Within r2SCAN, rhombohedral BiTi2PS2 (R-3m, No. 166) is found to have a magnetic moment of 0.00 Bohr magnetons per atom. monoclinic NaBeH3 (C2/m, No. 12) was studied in HSE06, where its formation energy per atom equals -0.21 eV per atom. tetragonal ordered Ge0.5Si0.5O2 (I-4, No. 82) was studied in PBEsol, where its formation energy per atom equals -2.24 eV per atom. cubic PbSb (Fm-3m, No. 225) was studied in r2SCAN, where its formation energy per atom equals 0.03 eV per atom. Within PBEsol with the coupling to phonons, BaIn2 (Imma) is found to have a γ of 1.83 mJ/(mol K²). triclinic HBO2 (P1, No. 1) was studied in r2SCAN, where its magnetic moment equals 0.00 Bohr magnetons per atom. monoclinic CsAg3S2 (C2/m, No. 12) was studied in HSE06, where its calculated smallest direct band-gap energy E_g,dir equals 1.32 eV. AcAsTe (P21/m) was studied in r2SCAN+D4, where its formation energy per atom equals -1.49 eV per atom. hexagonal PrPt4B (P6/mmm, No. 191) was studied in r2SCAN+rVV10, from the Fermi surface, where its average plasma frequency equals 3.93 eV. rhombohedral PbTa2Te4 (R-3m, No. 166) was studied in r2SCAN+rVV10, where its magnetic moment equals 0.00 Bohr magnetons per atom. tetragonal LaOCl (P4/nmm, No. 129) was studied in r2SCAN+D4 (remark: without LO-TO splitting), where its top zone-centre optical mode equals 466 cm⁻¹. Within r2SCAN, L12 ScRh3 is found to have a formation energy per atom of -0.65 eV per atom. Experiment gives it a formation enthalpy of -206.8 kJ/mol (powder, direct synthesis calorimetry). tetragonal CsPd5BiS2 (P4/mmm, No. 123) (wavelength: 633, thickness: 10) was studied in r2SCAN+rVV10, where its lowest principal plasma energy equals 0.62 eV, its R at 633 nm equals 36 %, its localised surface plasmon Q factor (−ε_1/ε_2) for 633 nm light equals 0.00, its lightness L* equals 71, its red–green coordinate a* equals -2 and its CIE b* equals -7. Within r2SCAN+D4, monoclinic CuHgAlCl6 (C2, No. 5) is found to have an atomic volume of 25.7 Å3/atom. PbGeBr2Cl2 (P21/m) was studied in r2SCAN+rVV10, where its total (electronic + ionic) dielectric constant equals 42.5. NaGaTe2 (I4/mcm) was studied in r2SCAN+rVV10, where its atomic volume equals 28.3 Å3/atom. trigonal AgHgScI6 (P312, No. 149) was studied in HSE06, where its calculated band gap E_g equals 1.42 eV. ZrO2 (Pbcn) was studied in r2SCAN, where its pressure coefficient of the mean refractive index equals 1.96 10⁻³ per GPa, its highest photoelastic stress coefficient equals 13.61 per TPa, its maximum M_2 (longitudinal acoustic mode) equals 1.65 10⁻¹⁵ s³/kg and its maximum Brillouin figure of merit n⁷p²/(ρv) equals 121.4 10⁻⁹ m² s/kg. Within HSE06, TiO(SeO3) (P21/c) is found to have a magnetic moment of 0.00 Bohr magnetons per atom. hexagonal LiSc2CF3 (P6_3/mmc, No. 194) was studied in r2SCAN, where its calculated smallest direct band-gap energy E_g,dir equals 1.81 eV. Sb2OSe2 (C2) was studied in vdW-DF-cx, where its magnetic moment equals 0.00 Bohr magnetons per atom. Within r2SCAN, monoclinic Pb2BrF3 (C2/m, No. 12) is found to have a theoretical density of 7.44 g/cm^3, an E_compound − E_competing phases of 16 meV per atom and a cohesive energy (E_coh) of 3.80 eV per atom. Within r2SCAN+rVV10, PdNb2Te6 (C2/m) is found to have a fraction of incident solar radiation absorbed by a flat surface of 56 %, a localised surface plasmon Q factor (−ε_1/ε_2) for 633 nm light of 0.00, a R at 633 nm of 44 %, a visible light transmission (VLT) at 10 nm film thickness of 31 %, a 633 nm reflectivity contrast between light polarizations of 6 points and a mean imaginary relative permittivity ε″ due to interband transitions in the 800–2500 nm range of 13.5. TbBiNb2O8 (P2) was studied in r2SCAN, where its hydrostatic piezoelectric strain constant equals 2.6 pC/N, its minimum principal piezoelectric strain coefficient for a field along the polar axis equals -3.5 pC/N, its largest shear piezoelectric strain constant equals 10.7 pC/N and its largest squared coupling factor of the thickness-shear mode equals 1.9 %.